{"formula": "hexagonal La2O3", "sg": "P-3m1", "xc": "r2SCAN+D3", "compression modulus [GPa]": 125, "lab value": "bulk modulus 113 GPa (powder, high-pressure equation of state)"}
{"formula": "CsNbB₂O₆", "sg": "Pmn2₁, #31", "xc": "LDA", "formation energy from the elements [eV per atom]": -2.80}
{"formula": "rock-salt KF", "xc": "optB88-vdW", "v_L [km s⁻¹]": 4.84, "shear-wave speed [km s⁻¹]": 2.70, "Debye temperature T_D [K]": 329, "lab value": "longitudinal speed of sound 4.64 km/s (298 K), transverse speed of sound 2.571 km/s (rock salt, 295 K, Hill average of single-crystal constants, ultrasonic pulse), Debye temperature 335 K"}
{"formula": "defect chalcopyrite HgGa₂S₄", "case": "on the r2SCAN structure", "xc": "GLLB-SC", "calculated VBM–CBM gap [eV]": 2.93, "lab value": "band gap 2.84 eV (300 K, same data interpreted as direct gap, unpolarized, optical measurements)"}
{"formula": "ZrGeO₄", "sg": "I4₁/a, #88", "xc": "r2SCAN0", "lattice parameter along the a axis [Å]": 4.842, "unit cell dimension c [Å]": 10.512, "lab value": "a = 4.871, c = 10.57 Å (scheelite)"}
{"formula": "Mn₃O₄", "sg": "I4₁/amd, #141", "xc": "vdW-DF2", "formation energy from the elements [eV per atom]": -1.97, "lab value": "formation enthalpy -1387.8 kJ/mol (298 K)"}
{"formula": "MnWO4", "sg": "P2/c", "case": "on the r2SCAN+D3 structure", "xc": "HSE06", "remark": "on the structure from r²SCAN+D3", "ion-clamped dielectric constant": 4.98, "lab value": "electronic permittivity 5.59 (monoclinic wolframite-type, single crystal, along a, 10 K, polarized infrared reflectivity)"}
{"formula": "YGa", "sg": "Cmcm, #63", "xc": "vdW-DF-cx", "formation energy from the elements [eV per atom]": -0.71, "lab value": "formation enthalpy -140 kJ/mol (powder, high-temperature direct synthesis calorimetry)"}
{"formula": "BaGa₂Ge₂O₈", "sg": "P2₁/c, #14", "xc": "PBE0", "calculated minimum direct band gap [eV]": 6.07}
{"formula": "CrBr3", "sg": "R-3", "xc": "rVV10", "magnetization M [μB per atom]": 0.75, "lab value": "saturation moment per atom 0.75 μB (extrapolated to 0 K)"}
{"formula": "CsH2PO4", "sg": "P21/m", "xc": "SCAN", "calculated minimum direct band gap [eV]": 6.05}
{"formula": "γ-Ge₃N₄", "sg": "Fd-3m, #227", "xc": "r2SCANh", "mean atomic volume [Å³ per atom]": 9.8}
{"formula": "Pd₂Al", "sg": "Pnma, #62", "xc": "HSE06", "formation energy from the elements [eV per atom]": -0.97}
{"formula": "defect chalcopyrite ZnGa₂Se₄", "case": "on the r2SCAN structure", "xc": "HSE06 with spin-orbit coupling", "calculated VBM–CBM gap [eV]": 2.37, "lab value": "band gap 2.2 eV (defect chalcopyrite, 298 K, approximate)"}
{"formula": "orthorhombic Sb₂Se₃", "xc": "r2SCAN+rVV10", "highest Γ-point phonon frequency including LO-TO splitting [cm⁻¹]": 231}
{"formula": "MnSO4", "sg": "Cmcm", "xc": "r2SCAN0", "calculated VBM–CBM gap [eV]": 7.35}
{"formula": "tetragonal TiBe₁₂", "xc": "r2SCAN+rVV10", "lattice parameter along the a axis [Å]": 7.317, "unit cell dimension c [Å]": 4.149, "lab value": "a = 7.35 Å (Mn12Th type)"}
{"formula": "trirutile-type NiTa₂O₆", "xc": "vdW-DF3-opt2", "remark": "in its own antiferromagnetic order", "magnetization M [μB per atom]": 0.00}
{"formula": "LuCd4O(BO3)3", "sg": "Cm", "xc": "optB86b-vdW", "lattice parameter along the a axis [Å]": 7.939, "lattice constant b [Å]": 15.763, "unit cell dimension c [Å]": 3.447, "β angle [°]": 99.47}
{"formula": "cubic ZrO₂", "sg": "Fm-3m, #225", "xc": "PBEsol", "calculated VBM–CBM gap [eV]": 3.33, "lab value": "band gap 5.8 eV (cubic fluorite, indirect)"}
{"formula": "BaAl₄Se₇", "sg": "Pc, #7", "xc": "RPBE", "mean atomic volume [Å³ per atom]": 29.1, "lab value": "volume 25.32 Å³/atom (93 K, diffraction)"}
{"formula": "scheelite-type BaWO₄", "xc": "B3LYP", "rigidity modulus μ of the isotropic aggregate [GPa]": 25.1, "E_iso [GPa]": 65.5, "orientation-averaged Poisson's ratio": 0.306, "second-order elastic constant C11 [GPa]": 90.9, "second-order elastic constant C12 [GPa]": 47.0, "second-order elastic constant C13 [GPa]": 38.7}
{"formula": "Nb5Ga3", "sg": "I4/mcm", "xc": "PBE", "formation energy from the elements [eV per atom]": -0.34, "lab value": "formation enthalpy -212 kJ/mol (powder, high-temperature direct synthesis calorimetry)"}
{"formula": "Sr₄V₂O₄(Se₂O₅)(SeO₃)₄", "sg": "Fdd2, #43", "xc": "RPBE", "remark": "it relaxed far from the starting structure", "calculated VBM–CBM gap [eV]": 2.64, "lab value": "band gap 2.66 eV (powder, UV-vis diffuse reflectance)"}
{"formula": "rhombohedral LaAlO₃", "xc": "rVV10", "lattice parameter along the a axis [Å]": 5.435, "unit cell dimension c [Å]": 13.255, "lab value": "a = 3.792 Å (pseudocubic perovskite, single crystal, pseudocubic cell)"}
{"formula": "K₂Mn(SO₄)₂·2H₂O", "sg": "P-1, #2", "xc": "vdW-DF3-opt2", "mean atomic volume [Å³ per atom]": 11.7, "lab value": "volume 11.94 Å³/atom (diffraction)"}
{"formula": "rock-salt SrS", "xc": "vdW-DF2", "mean atomic volume [Å³ per atom]": 29.0, "lab value": "volume 27.27 Å³/atom (diffraction)"}
{"formula": "rock-salt HfN", "sg": "Fm-3m", "xc": "r2SCAN", "compression modulus [GPa]": 292, "lab value": "bulk modulus 260 GPa"}
{"formula": "EuIrGe₃", "sg": "I4mm, #107", "xc": "r2SCAN0", "magnetization M [μB per atom]": 1.41, "lab value": "saturation moment per atom 1.4 μB (single crystal, in a saturating field, high-field magnetization)"}
{"formula": "Cs2W3O9(TeO3)", "sg": "P63", "xc": "B3LYP", "ion-clamped dielectric constant": 3.70}
{"formula": "t-Na₃PS₄", "xc": "r2SCAN+rVV10", "remark": "the highest of several in any direction", "zone-center LO phonon frequency [cm⁻¹]": 563}
{"formula": "orthorhombic PdS₂", "xc": "HSEsol", "calculated minimum direct band gap [eV]": 2.02}